MACE-MPA-0 (machine-learned potential) gives NiAg3 in Pmmm (remark: doubtful: it relaxed to a cell whose proportions differ from the given one's by over 8%) an energy of formation of 0.2 eV/atom.
DFT (PBEsol) predicts that Ga2AlP2As in Cm (-0.8% uniaxial strain along [100]) has a computed band gap of 1.3 eV.
MACE-MPA-0 (machine-learned potential) gives Lu2ZrInO in P4/mmm an energy of formation of -1.3 eV/atom.
DFT (r2SCAN) gives aluminium monoxycarbide in #166 (+2% biaxial strain in the (11-20) plane) a volume of 10 Å³/atom.
TASK gives Si4C3Ge in #121 (+0.8% uniaxial strain along [001]) a computed band gap of 0.5 eV.
HSE06+D3 predicts that O1-NiO2 in P-3m1 has a volume of 10 Å³/atom.
LC-ωPBE predicts that bismuth orthoniobate in #15 has a bulk modulus of 157 GPa.
LAK predicts that AgMgSbO4 in #82 has a computed band gap of 1.4 eV.
DFT (r2SCAN) gives BaCaPd2Al4 in Amm2 a density of states within about 0.2 eV of the Fermi level of 0.366 states/eV per atom.
revTPSS predicts that Li3PTe4 in #215 has a hole mass (harmonic mean over directions) of 1.403 m_e.
DFT (PBEsol) gives Ga5As3Se3 in #25 a mean electron mass of 0.07 m_e.
DFT (PBEsol) predicts that MnZnP2O7 in #5 has a computed band gap of 1.9 eV.
DFT (r2SCAN) predicts that CaZnBr2 in R-3m has a hole mass (harmonic mean over directions) of 1.211 m_e.
DFT (PBEsol) gives potassium hexafluoroarsenate(V) in #148 (+3% uniaxial strain along [0001]) an energy relative to the unstrained cell of 0.984 meV/atom and a uniaxial stress, positive in tension of 0.662 GPa.
DFT (PBEsol) gives ZnGaNO in #29 (remark: without LO-TO splitting) a top optical phonon of 690 cm-1.
PET-OMAD-S (machine-learned potential) gives platinum digermanide in #58 (-1% biaxial strain in the (001) plane) a volume of 17 Å³/atom. Experimentally, unstrained PtGe2 (Pnnm) has a volume of 17.39 Å³/atom (diffraction).
optB88-vdW predicts that B2 nickel monoaluminide (+2% uniaxial strain along [110], other dimensions held) has a lowest optical phonon at the zone centre (negative if imaginary) of 253.2 cm⁻¹.
PET-OMat-S (machine-learned potential) gives V2Fe in #15 (on the lattice of Mn2Fe) (remark: without LO-TO splitting) a top optical phonon of 392 cm-1.
TASK gives Cs3FCl2 in #164 (remark: doubtful) a hole mass (harmonic mean over directions) of 2.857 m_e.
DFT (PBEsol) gives Sr2SnTe3 in #71 a mean electron mass of 0.14 m_e.
DFT (PBEsol) predicts that CsVS2 in #15 (-3% uniaxial strain along [010], other dimensions held) has a lowest optical phonon at the zone centre (negative if imaginary) of 47.70 cm⁻¹.
DFT (PBEsol) predicts that Pb5C4Ge in #119 (+1% biaxial strain in the (001) plane) has a density of states within about 0.2 eV of the Fermi level of 0.141 states/eV per atom, an energy relative to the unstrained cell of 1.302 meV/atom and a mean in-plane stress, positive in tension of 1.039 GPa.
DFT (PBEsol) predicts that Mg5SeTe4 in I-4m2 has a computed smallest direct gap of 2.156 eV.
hybrid DFT (HSE06) gives La2MnSn in R3m (remark: not the ground state) an energy of formation of -0.3 eV/atom.
DFT (PBEsol) predicts that ZrTiNi6 in #65 has a longitudinal speed of sound in a polycrystal of 6.030 km/s, a transverse speed of sound in a polycrystal of 3.108 km/s and an elastic Debye temperature of 452.3 K.
DFT (r2SCAN) predicts that Al2SSe2 in #8 (on the lattice of Ga2SSe2) has a mean distance to the nearest neighbour of 2.325 Å and a mean distance from the Al site to its 4 nearest neighbours of 2.354 Å.
SevenNet-0+D3(BJ) (machine-learned potential) gives KNa2SbO4 in #121 a bulk modulus of 36 GPa.
PBEsol+D4 gives CsNaH2 in #160 a volume of 21 Å³/atom.
DFT (PBEsol) predicts that CsNa2BiBr6 in R3 (+2.4% biaxial strain in the (0001) plane) (remark: without LO-TO splitting) has a top optical phonon of 162 cm-1.
DFT (PBEsol) predicts that stannite-type Cu2HgSnS4 (remark: without LO-TO splitting) has a top optical phonon of 337 cm-1.
DFT (r2SCAN) predicts that Mo2SiGe in Pmmm has a computed band gap of 0.0 eV.
DFT (r2SCAN) gives Ga6AsP2Sb3 in #12 a volume of 20 Å³/atom.